compound & space group & case & experiment & method & remark & result \\
\hline
NiAgPd$_2$In$_2$ & #156 & (11$\bar{2}$0) plane strained biaxially by -2% & - & PBEsol & - & density of states within about 0.2 eV of the Fermi energy 0.432 states/eV per atom; energy difference ΔE with respect to the unstrained lattice 9.868 meV per atom; mean in-plane normal stress in the tension-positive convention -5.241 GPa \\
LaCo$_2$Zn$_2$ & #139 & constrained to the LaPt$_2$Zn$_2$ lattice & - & LDA & - & density of states within about 0.2 eV of the Fermi energy 1.314 states/eV per atom; near-E$_F$ spin polarization -55.62 %; largest single-site spin moment (m$_{max}$) 1.002 μB \\
LaV2 & P6/mmm & - & - & MS-PBEl & not the ground state; doubtful & density of states within about 0.2 eV of the Fermi energy 1.734 states/eV per atom; Fermi-surface average of v$_F$ 2.541 10⁵ m/s \\
CaRhF$_6$ & #148 & - & - & LDA & - & density of states within about 0.2 eV of the Fermi energy 0.919 states/eV per atom; near-E$_F$ spin polarization -95.70 %; largest single-site spin moment (m$_{max}$) 0.644 μB \\
ZrCu$_6$Al & #123 & - & - & r²SCAN & - & density of states within about 0.2 eV of the Fermi energy 0.517 states/eV per atom \\
NbCo4Ti5 & P4/mmm & at 3 GPa & - & PBEsol & - & density of states within about 0.2 eV of the Fermi energy 1.086 states/eV per atom; near-E$_F$ spin polarization 3.27 %; largest single-site spin moment (m$_{max}$) 0.174 μB \\
Sb$_2$B$_2$P$_3$As & #156 & - & - & LDA & - & density of states within about 0.2 eV of the Fermi energy 0.234 states/eV per atom \\
Bi$_2$RuTiO$_6$ & #12 & - & - & r²SCAN & - & density of states within about 0.2 eV of the Fermi energy 0.291 states/eV per atom \\
rock-salt InAs & Fm-3m & at 3 GPa & - & MS1 & - & density of states within about 0.2 eV of the Fermi energy 0.524 states/eV per atom; Fermi-surface average of v$_F$ 8.901 10⁵ m/s \\
Ru$_2$CoAgAl$_6$ & #38 & pressure: 15 GPa & - & r²SCAN+SOC & - & density of states within about 0.2 eV of the Fermi energy 0.335 states/eV per atom \\
CuO & #131 & - & - & r²SCAN & - & density of states within about 0.2 eV of the Fermi energy 0.538 states/eV per atom; Fermi-surface average of v$_F$ 3.069 10⁵ m/s \\
Cd$_2$OTe & #122 & - & - & PBEsol & - & density of states within about 0.2 eV of the Fermi energy 0.137 states/eV per atom \\
Ba6IrO & P-31m & - & - & HSE06 & - & density of states within about 0.2 eV of the Fermi energy 0.672 states/eV per atom; Hill shear modulus 4.26 GPa; E$_{VRH}$ 11.49 GPa; elastic modulus C$_{11}$ 19.92 GPa; elastic modulus C$_{12}$ 6.63 GPa; elastic modulus C$_{13}$ 5.02 GPa \\
MoSiC$_2$ & #115 & pressure: 2.5 GPa & - & AM05 & - & density of states within about 0.2 eV of the Fermi energy 0.663 states/eV per atom; Fermi-surface average of v$_F$ 3.980 10⁵ m/s \\
Lu$_2$SiSe & #166 & - & - & PBEsol & - & density of states within about 0.2 eV of the Fermi energy 0.249 states/eV per atom; Fermi-surface average of v$_F$ 5.164 10⁵ m/s; Hill shear modulus 45.29 GPa; E$_{VRH}$ 112.9 GPa; elastic modulus C$_{11}$ 122.8 GPa; elastic modulus C$_{12}$ 43.66 GPa \\
L12 Mn$_3$Ge & - & (111) plane strained biaxially by +1.6% & unstrained Mn3Ge (Pm-3m): ordered moment 0.87 μB (powder, for Mn, saturation magnetisation per Mn) & GAM & - & density of states within about 0.2 eV of the Fermi energy 1.159 states/eV per atom; Fermi-surface average of v$_F$ 2.882 10⁵ m/s; near-E$_F$ spin polarization -62.31 %; largest single-site spin moment (m$_{max}$) 3.721 μB; energy difference ΔE with respect to the unstrained lattice 2.112 meV per atom; mean in-plane normal stress in the tension-positive convention 2.175 GPa \\